Ho(TeO3)Cl (space group Pnma) by r2SCAN+rVV10 → elastic shear modulus 18 GPa, Young's modulus E 49 GPa
Sr<sub>3</sub>BaSbAsO (space group I4mm, tetragonal) by r²SCAN → elastic shear modulus 28 GPa, Young's modulus E 70 GPa
HfSc<sub>4</sub>N<sub>4</sub> (space group I4/m, tetragonal) by r²SCAN → elastic shear modulus 127 GPa, Young's modulus E 309 GPa
Nd11Cu4In9 (space group Cmmm) by r²SCAN → elastic shear modulus 28 GPa, Young's modulus E 72 GPa
ordered MgTe<sub>0.25</sub>Se<sub>0.75</sub> (space group I-42m, tetragonal) by r2SCAN+rVV10 → elastic shear modulus 16 GPa, Young's modulus E 43 GPa
WMoO4 (space group Cmmm) by r2SCAN+U → elastic shear modulus 100 GPa, Young's modulus E 261 GPa
CoScTe (space group F-43m) by r²SCAN → elastic shear modulus 74 GPa, Young's modulus E 184 GPa
EuZnSi (space group P63/mmc) by r²SCAN → elastic shear modulus 48.3 GPa, Young's modulus E 114 GPa
NiMn<sub>3</sub> (space group P6<sub>3</sub>/mmc, hexagonal) by r²SCAN → elastic shear modulus 65 GPa, Young's modulus E 164 GPa
zinc-blende InSb (space group F-43m, cubic) by r²SCAN → elastic shear modulus 22.5 GPa, Young's modulus E 58 GPa; vs measured: shear modulus 22.1 GPa (isotropic average of measured elastic constants), Young's modulus 61.9 GPa (zincblende, isotropic polycrystal average)
V3GaN (space group Cmcm), no spin by r²SCAN → elastic shear modulus 87.6 GPa, Young's modulus E 230 GPa
CrTbO<sub>3</sub> (space group Pnma, orthorhombic) by r²SCAN → elastic shear modulus 105 GPa, Young's modulus E 271 GPa